DFT results

GeS in R3m; GGA-PBE; elastic constant C33 36.68 GPa; elastic constant C44 36.05 GPa; Poisson's ratio (Hill average) 0.214; longitudinal speed of sound in a polycrystal 4.294 km/s; transverse speed of sound in a polycrystal 2.590 km/s; elastic Debye temperature 308.8 K
Pd5NiGe3 in Amm2; GGA-PBEsol; volume 14 Å³ per atom
CaMnO2 in C2/m, -2.4% biaxial strain in the (001) plane; GGA-PBE; longest distance from Mn to its first shell of neighbours 2.262 Å; strain normal to the (001) plane 1.678 %
Hf1 O2 S2 Ti1 in No. 65, under an applied pressure of 4 GPa; MACE-MPA-0 (machine-learned potential); volume 15 Å³ per atom
2H β-GaSe, +1% (0001) biaxial strain; PBE+D3(BJ) (remark: without LO-TO splitting); highest zone-center phonon 299 cm⁻¹; vs observed: unstrained GaSe (hexagonal layered (beta), P63/mmc): highest zone-centre phonon 306.4 cm⁻¹ (single crystal, Raman scattering)
Ba1 O6 Sr1 Zr2 in No. 123, +1.2% (001) biaxial strain; rigid-ion Morse (force field); volume 15 Å³ per atom
Ca1 Fe2 Hf1 O6 in No. 155; GGA-PBEsol; lattice constant a 5.328 Å; lattice constant c 12.41 Å; density 6.960 g/cm³; mean distance to the nearest neighbour 1.962 Å; shortest distance from O to its first shell of neighbours 1.884 Å; longest distance from O to its first shell of neighbours 2.014 Å
Ga1 In1 Mg3 O6 in No. 160; GGA-PBEsol; formation energy -2.3 eV per atom
CuSbTe2 in R3m; GGA-PBE; density of states within about 0.2 eV of the Fermi level 0.370 states/eV per atom
Nb1 Se4 V1, atomically thin sheet; GGA-PBEsol (remark: doubtful); work function 5.5 eV
Mo1 O6 W1 in No. 123; GGA-PBEsol; density of states at the Fermi level 0.059 states/eV per atom
Cd8 S1 Se7 in No. 6; GGA-PBE; electron effective mass 0.08 electron masses
SbNbP2Cl2 in P3m1; r2SCAN meta-GGA; density of states within about 0.2 eV of the Fermi level 0.488 states/eV per atom
Cd4Ni2O7 in Cmce; PBE+U; magnetic moment 0.2 μB per atom
Mn1 Ni5 Pt6 in No. 123; PET-OMat-S (machine-learned potential) (remark: without LO-TO splitting); highest zone-center phonon 265 cm⁻¹
Ga1 In3 O6 in No. 146, under uniaxial strain of +2.4% in the [0001] direction; GGA-PBE; mean transverse strain -0.554 %